{"compound": "LiIn2S3I", "space_group": "Cm", "method": "HSE06", "remark": "doubtful", "mh* (harmonic average over directions) [m_e]": 0.960}
{"compound": "SrCa2TeN4", "space_group": "Pmn21", "method": "HSE06", "density [g/cm³]": 3.985, "mean NN distance [Å]": 2.094, "unit-cell edge length a [Å]": 7.834, "unit-cell parameter b [Å]": 6.467, "unit-cell parameter c [Å]": 5.781, "average distance from the Te site to its 4 nearest neighbors [Å]": 1.934}
{"compound": "AgI3", "space_group": "R-3m", "method": "PBEsol", "elastic stiffness c11 [GPa]": 26.07, "elastic stiffness c12 [GPa]": 15.34, "elastic stiffness c13 [GPa]": 25.17, "elastic stiffness c33 [GPa]": 100.9, "elastic stiffness c44 [GPa]": -2.51}
{"compound": "SiSe2", "space_group": "P-3m1", "system": "on the lattice of SiS2", "method": "optB88-vdW", "incompressibility [GPa]": 99}
{"compound": "Ti4O5", "space_group": "I4/m", "system": "+2% biaxial strain in the (001) plane", "method": "GFN1-xTB (tight binding)", "atomic volume [Å3/atom]": 10.1}
{"compound": "TaNbMn", "space_group": "Imma", "system": "spins ferromagnetic", "method": "r2SCAN", "N(E) within ~0.4 eV of EF [states/eV per atom]": 0.771, "electron spin polarization in an energy window around EF [%]": 25.82, "maximum site-projected spin moment [μ_B]": 1.721}
{"compound": "TiAsS4", "space_group": "P2/m", "method": "BEEF-vdW", "formation energy [eV/atom]": -0.65}
{"compound": "Pd2InBi3", "space_group": "Amm2", "method": "PBEsol", "N(E) within ~0.2 eV of EF [states/eV per atom]": 0.503}
{"compound": "Hf3TiFe2", "space_group": "Amm2", "system": "on the lattice of Hf3TiRu2", "method": "PBEsol", "magnetic moment [μ_B/atom]": 0.17}
{"compound": "LiFeI4", "space_group": "P2/m", "system": "spins alternating (100) planes", "method": "rev-vdW-DF2", "remark": "doubtful: a label or description may not fit the structure that was computed", "maximum site-projected spin moment [μ_B]": 3.415, "energy difference E − E(FM start) [meV per Fe atom]": -19.75}
{"compound": "Mn3WO6", "space_group": "R-3", "experiment": "volume 11.96 Å³/atom (diffraction)", "method": "r2SCAN", "remark": "not the ground state", "atomic volume [Å3/atom]": 11.9}
{"compound": "FeSn2TaO8", "space_group": "Immm", "method": "PBEsol", "remark": "not the ground state", "elastic-constant Debye temperature TD [K]": 516.5}